DFT results

According to r²SCAN+rVV10, Li$_2$FeO$_3$ [Cmc2$_1$, #36] has a calculated band gap of 0.74 eV.

According to GW (G0W0 from PBE), TiGeO$_4$ [P$\bar{4}$m2, #115] (on the lattice of HfGeO4) has a calculated band gap of 2.09 eV.

At the BLYP level, CuPt-ordered In$_{0.5}$Al$_{0.5}$P (remark: doubtful: it includes the strain energy of another functional's geometry) shows a formation energy of -0.54 eV per atom.

According to PET-OMat-S (machine-learned potential), CuGaSSe [Cc, #9] (at 2 GPa) has a volume of 20.2 Å³ per atom.

According to GGA-PBEsol, Pt$_4$Bi$_7$Sb [R3, #146] (-1.6% biaxial strain in the (0001) plane) has a volume of 24.6 Å³ per atom.

According to GGA-PBE, a sheet of ZnPb2O3 (remark: doubtful) has a hole mass (harmonic mean over directions) of 0.795 m_e.

At the GW (G0W0 from PBE) level, KCaCO$_3$F [P$\bar{6}$m2, #187] shows a calculated band gap of 6.97 eV.

According to GGA-PBEsol, CPb$_3$ [Pm, #6] has a shortest distance from C to its first shell of neighbours of 1.286 Å and a longest distance from C to its first shell of neighbours of 2.289 Å.

At the GGA-PBE level, La$_2$FeTiO$_6$ [P4/mmm, #123] shows a formation energy of -2.80 eV per atom.

According to r²SCAN+rVV10, SnSiTe [P4/nmm] has a density of states within about 0.2 eV of the Fermi level of 0.370 states/eV per atom.

At the r²SCAN+rVV10 level, GeSn2C2 [Imm2] (remark: doubtful: the average over energy may be far from the value at the Fermi level itself, and can even change the other way) shows a density of states within about 0.2 eV of the Fermi level of 0.290 states/eV per atom.

According to SevenNet-l3i5 (machine-learned potential), SiZrO$_4$ [I$\bar{4}$m2, #119] (-3.6% biaxial strain in the (001) plane, other dimensions held) has a lowest optical phonon at the zone centre (negative if imaginary) of 100.5 cm⁻¹.

At the r²SCAN+rVV10 level, Al$_4$O$_3$ [P2$_1$/m, #11] (remark: doubtful: it includes the strain energy of another functional's geometry) shows a formation energy of -2.08 eV per atom.

At the r²SCAN level, VMo$_3$N$_4$ [P$\bar{3}$m1, #164] (+2% biaxial strain in the (0001) plane, other dimensions held) shows a mean distance to the nearest neighbour of 2.160 Å, a shortest distance from V to its first shell of neighbours of 2.132 Å and a longest distance from V to its first shell of neighbours of 2.132 Å.

At the PBE+D3(BJ) level, TaTi2SnSe8 [P2/m] shows a calculated band gap of 0.00 eV.

At the GW (G0W0 from PBE) level, HfO$_2$ [P$\bar{3}$m1, #164] (+1.8% shear strain between [11-20] and [0001]) shows a calculated band gap of 6.36 eV. In experiments on unstrained HfO2 (phase not stated), the band gap is 5.68 eV (approximate value).

According to GGA-PBE, γ-CuBr [F-43m] (+2% biaxial strain in the (111) plane) (remark: doubtful) has a strain normal to the (111) plane of -1.834 %.

According to GGA-PBE, In5P4As [R3m] (-3% biaxial strain in the (0001) plane) has a lattice constant a of 4.118 Å, a lattice constant c of 52.91 Å, a density of 4.955 g/cm³, a mean distance to the nearest neighbour of 2.554 Å, a shortest distance from In to its first shell of neighbours of 2.546 Å and a longest distance from In to its first shell of neighbours of 2.659 Å.

According to PET-OMat-S (machine-learned potential), GeSiSb$_2$O [Cc, #9] (-2% uniaxial strain along [001]) has a volume of 25.1 Å³ per atom.

At the GGA-PBEsol level, Ag [I4/mmm, #139] shows a density of states within about 0.2 eV of the Fermi level of 0.273 states/eV per atom and a mean Fermi velocity of 13.95 10⁵ m/s.

At the GGA-PBEsol level, VHfCN [R3m] (-0.5% biaxial strain in the (0001) plane) shows a density of states within about 0.2 eV of the Fermi level of 0.427 states/eV per atom, a mean Fermi velocity of 4.171 10⁵ m/s, an energy relative to the unstrained cell of 0.944 meV/atom and a mean in-plane stress, positive in tension of -2.944 GPa.

According to PET-OMat-S (machine-learned potential), wurtzite AlN [P63mc] (+2% uniaxial strain along [0001], other dimensions held) (remark: without LO-TO splitting) has a highest zone-center phonon frequency of 686 cm⁻¹. In the lab, AlN (F-43m) shows a highest zone-centre phonon of 646 cm⁻¹ (film, infrared spectroscopic ellipsometry).

According to mBJ, ordered MgSn$_{0.5}$Ge$_{0.5}$N$_2$ [Pc, #7] (+1.5% biaxial strain in the (100) plane) has a calculated smallest direct gap of 2.771 eV.

At the rev-vdW-DF2 level, SnPb$_3$O$_4$ [I4mm, #107] (-2.4% biaxial strain in the (001) plane) shows a mean electron effective mass of 0.34 electron masses.